rhombohedral Cd8SSeTe6 (space group R3m, rhombohedral) / AK13 / computed maximum gap around the Fermi energy 1.537 eV / computed energy gap between occupied and unoccupied states 1.537 eV
cadmium zinc oxide CdZn$_3$O$_4$ (space group R-3m, No. 166), neutral Zn monovacancy (site 1 of 2), supercell size: 32 atoms / PBEsol / computed maximum gap around the Fermi energy 0.355 eV / computed energy gap between occupied and unoccupied states 0.000 eV [expt.: CdZn3O4 (alloy, P63mc): band gap 2.46 eV (film, near-band-edge luminescence)]
cadmium zinc sulfide Cd$_2$ZnS$_3$ (space group Cm, No. 8), Se on the S site (site 5 of 6), site fraction 1/18 / r²SCAN / computed maximum gap around the Fermi energy 1.774 eV / computed energy gap between occupied and unoccupied states 1.774 eV
cadmium zinc oxide Cd$_3$Zn$_4$O$_7$ (space group Cm, No. 8), neutral Cd-on-Zn antisite defect (site 1 of 4), supercell size: 28 atoms / DD-r2SCANH / computed maximum gap around the Fermi energy 1.808 eV / computed energy gap between occupied and unoccupied states 1.808 eV
Ba3Y4O9 (space group R3) / BEEF-vdW / computed maximum gap around the Fermi energy 3.536 eV / computed energy gap between occupied and unoccupied states 3.536 eV [expt.: band gap 5.59 eV (powder, diffuse reflectance)]
Al$_4$In$_2$P$_3$Sb$_3$ (space group P3m1, No. 156), Zn on the In site (next to 3 P and 1 Sb), site fraction 1/8 / HSE06 / computed maximum gap around the Fermi energy 0.430 eV / computed energy gap between occupied and unoccupied states 0.000 eV
potassium sodium iron oxide K$_3$NaFe$_2$O$_8$ (space group P-3m1, No. 164), Ru on the Fe site, site fraction 1/6 / DD-RSH-CAM (remark: doubtful) / computed maximum gap around the Fermi energy 3.736 eV
GeAs$_2$Te$_4$ (space group R-3m, No. 166), vanadium on the Ge site, site fraction 1/4 / GW (G0W0 from HSE06) (remark: doubtful) / computed maximum gap around the Fermi energy 0.415 eV / computed energy gap between occupied and unoccupied states 0.415 eV
GaIn$_4$PAs$_4$ (space group Cm, No. 8) / HSE06 / computed maximum gap around the Fermi energy 0.694 eV / computed energy gap between occupied and unoccupied states 0.694 eV
scandium zinc aluminum oxide ScZn$_3$AlO$_6$ (space group R3m, No. 160), neutral O monovacancy (site 6 of 6), supercell size: 33 atoms / r²SCAN / computed maximum gap around the Fermi energy 1.366 eV / computed energy gap between occupied and unoccupied states 1.366 eV
KPO$_2$F$_2$ (space group Pnma, No. 62), Ge on the P site, site fraction 1/4 / PBE0 / computed maximum gap around the Fermi energy 3.725 eV / computed energy gap between occupied and unoccupied states 2.842 eV / total spin magnetic moment of the cell 1 Bohr magnetons / largest atomic spin magnetic moment 0.453 Bohr magnetons
beta-HCoO$_2$ / HSE06 / computed maximum gap around the Fermi energy 4.051 eV / computed energy gap between occupied and unoccupied states 4.051 eV
K2LiGaF6 (space group Fm-3m), Ge substituting for Ga, 1 in 4 / HSE06 / computed maximum gap around the Fermi energy 5.065 eV / computed energy gap between occupied and unoccupied states 1.893 eV / total spin magnetic moment of the cell 1 Bohr magnetons / largest atomic spin magnetic moment 0.418 Bohr magnetons
SnGeS$_2$Se$_2$ (space group P2$_1$/m, No. 11) / DD-r2SCANH / computed maximum gap around the Fermi energy 1.220 eV / computed energy gap between occupied and unoccupied states 1.220 eV
hexagonal perovskite Ta$_4$Ba$_5$O$_{15}$ / DD-PBE0 / computed maximum gap around the Fermi energy 5.132 eV / computed energy gap between occupied and unoccupied states 5.132 eV [expt.: band gap 3.9 eV (layered perovskite type, powder)]
HgSe, neutral Se vacancy in a sheet, 32-atom cell / HSE03 / computed maximum gap around the Fermi energy 1.564 eV / computed energy gap between occupied and unoccupied states 1.564 eV
Li2InGaS4 (space group I-4) / M06-2X / computed maximum gap around the Fermi energy 6.084 eV / computed energy gap between occupied and unoccupied states 6.084 eV
platinum palladium selenide Pt$_3$PdSe$_8$, neutral Pt-on-Pd antisite defect in a sheet, supercell size: 48 atoms / r²SCAN / computed maximum gap around the Fermi energy 1.075 eV / computed energy gap between occupied and unoccupied states 1.075 eV
clinopyroxene MgGeO$_3$, Mo on the Mg site (site 2 of 2), x_Mo = 8.33% / PBEsol (remark: doubtful: the moment doesn't fit the electron count, so bands are partly filled on this k-mesh) / computed maximum gap around the Fermi energy 1.817 eV / computed energy gap between occupied and unoccupied states 0.000 eV [expt.: undoped MgGeO3 (Pbca): optical gap 5.68 eV (polycrystal, 295 K, diffuse reflectance)]
TiMg$_2$SiN$_4$ (space group Pmn2$_1$, No. 31), neutral interstitial He, supercell size: 32 atoms / DD-r2SCANH / computed maximum gap around the Fermi energy 4.604 eV / computed energy gap between occupied and unoccupied states 4.604 eV
3R-CuLaO$_2$, Pd on the Cu site, site fraction 1/8 / optPBE-vdW / computed maximum gap around the Fermi energy 2.385 eV / computed energy gap between occupied and unoccupied states 0.000 eV
yttrium scandium nitride Y$_2$ScN$_3$ (space group Cmc2$_1$, No. 36), neutral interstitial H, supercell size: 36 atoms / HSE06 / computed maximum gap around the Fermi energy 1.630 eV / computed energy gap between occupied and unoccupied states 0.000 eV
Al$_8$P$_6$AsSb (space group Amm2, No. 38), Se on the As site, site fraction 1/4 / HSE06 / computed maximum gap around the Fermi energy 1.506 eV / computed energy gap between occupied and unoccupied states 0.000 eV
Sn2Ge2S3Se5, In substituting for Ge (next to 2 S and 4 Se) in a sheet, 1 in 4 / TASK / computed maximum gap around the Fermi energy 1.121 eV / computed energy gap between occupied and unoccupied states 0.000 eV